{"formula": "LiScRu2O6", "sg": "I-42m", "xc": "WC", "formation energy [eV per atom]": -1.73}
{"formula": "HfNb2CN2", "sg": "P3m1", "xc": "PET-OMAD-S (machine-learned potential)", "GH [GPa]": 142.2, "Hill Young's modulus EH [GPa]": 361.7, "C11 [GPa]": 446.6, "C12 [GPa]": 139.6, "C13 [GPa]": 203.6, "C33 [GPa]": 397.3}
{"formula": "SnZnS2", "sg": "P-6m2", "case": "cell parameters taken from PbZnS2", "xc": "LDA", "conduction-band effective mass [m_e]": 0.55}
{"formula": "3C-aluminum nitride", "case": "(111) biaxial strain, ε∥ = +2.25%, ε⊥ = 0", "xc": "HSE06@PBE", "calculated lowest direct band-gap energy E_dir [eV]": 4.946, "expt.": "AlN (F-43m): smallest direct gap = 5.93 eV (film, spectroscopic ellipsometry)"}
{"formula": "PtAg3", "sg": "Pm-3m", "case": "(001) biaxial strain, ε∥ = +2.25%, ε⊥ = 0", "xc": "PBEsol", "wavenumber of the lowest-lying optical phonon at the Brillouin zone centre (negative if imaginary) [cm^-1]": 101.6}
{"formula": "Cd2HgS3", "sg": "P3m1", "case": "+2% isotropic strain within the (0001) plane", "xc": "PBEsol", "V/N [Å^3/atom]": 25.5}
{"formula": "corundum-type gallium(III) oxide", "case": "+1.6% isotropic strain within the (0001) plane", "xc": "HSE06@PBE", "calculated band gap [eV]": 4.08, "expt.": "unstrained Ga2O3 (α, corundum, R-3c): band gap = 5.1 eV"}
{"formula": "MoReS2Te2", "sg": "P3m1", "case": "+1% isotropic strain within the (0001) plane", "xc": "PBE+D3(BJ)", "V/N [Å^3/atom]": 20.4}
{"formula": "rhodochrosite (MnCO3)", "sg": "R-3c", "case": "-1% biaxial strain in the (0001) plane", "xc": "PBE", "calculated lowest direct band-gap energy E_dir [eV]": 2.411}
{"formula": "Sc5AlN6", "sg": "C2/m", "case": "(001) biaxial strain, ε∥ = -1.5%, ε⊥ = 0", "xc": "PBEsol", "mean NN distance [Å]": 2.155, "shortest N–neighbor distance in the first coordination shell [Å]": 2.095, "maximum first-shell N–neighbour separation r_max [Å]": 2.239}
{"formula": "spinel disodium tungstate", "case": "+0.8% isotropic strain within the (001) plane", "xc": "PBE", "V/N [Å^3/atom]": 14.3, "expt.": "unstrained Na2WO4 (Fd-3m): volume = 13.59 Å³/atom (298 K, diffraction)"}
{"formula": "PbSi5Ge4C2", "sg": "Cm", "xc": "r²SCAN", "a [Å]": 16.42, "lattice constant b [Å]": 3.734, "cell length c [Å]": 7.486, "D_calc [g/cm^3]": 4.911, "mean NN distance [Å]": 2.139, "lattice parameter β (conventional cell) [deg]": 102.6}